Calculated properties

HfAgGa (Amm2) / PET-OMat-S (machine-learned potential) / bulk modulus 116 GPa
TaMn₄Pt (F4̄3m) / PET-OMat-S (machine-learned potential) / longitudinal speed of sound in a polycrystal 5.196 km/s / transverse speed of sound in a polycrystal 2.769 km/s / elastic Debye temperature 394.1 K
Y₃PS₂ (P3̄m1) / optPBE-vdW / density of states within about 0.4 eV of the Fermi level 0.391 states/eV per atom
Na₂PH (I4mm) / DFT (LDA) / volume 18.9 Å³/atom
Mg4ZnSe5 (I-4m2) / DFT (PBEsol) / bulk modulus 50 GPa
Cs₂NaCdF₆ (Fm3̄m), +1.2% biaxial strain parallel to (001) / hybrid DFT (HSE06) (remark: without LO-TO splitting) / top optical phonon 452 cm-1
BaHfAu₂Ga₂ (Amm2) / DFT (r2SCAN) / volume 22.8 Å³/atom
CuAl2-type iron digermanide, uniaxial strain ε = -0.8% along [001] / DFT (r2SCAN) / lowest optical phonon at the zone centre (negative if imaginary) 133.8 cm⁻¹
Y₂Au₃Zn (R3̄m) / hybrid DFT (HSE06) / energy of formation -0.60 eV/atom
bismuth niobate (C2/c) / PET-MAD-S 1.6 (machine-learned potential) (remark: without LO-TO splitting) / top optical phonon 740 cm-1; vs experimental value: BiNbO4 (Pnna): highest zone-centre phonon 894 cm⁻¹ (powder, Raman scattering at room temperature)
NiCN2 (Cmcm) / DFT (PBEsol) / net moment 0.00 μB/atom
Sc2InGaN4 (Cmmm), +2.4% biaxial strain in the (100) plane / PET-MAD-S 1.6+D3(BJ) (machine-learned potential) / energy relative to the unstrained cell 18.00 meV/atom / mean in-plane stress, positive in tension 10.43 GPa
FeSi-type ruthenium monosilicide, uniaxial strain ε = -3% along [001] / hybrid DFT (HSE06) / lowest optical phonon at the zone centre (negative if imaginary) 178.4 cm⁻¹
Cd5SSe2Te2 (R3m) / Stillinger-Weber (force field) / volume 29.5 Å³/atom
K₂SeSO₅ (P1) / G0W0+BSE / binding energy of the lowest direct exciton 2.523 eV / energy of the lowest bright exciton 5.078 eV / refractive index at 589 nm with excitons 1.585
β-HfMo2O8 (C2/c) / DFT (r2SCAN) / calculated band gap 3.32 eV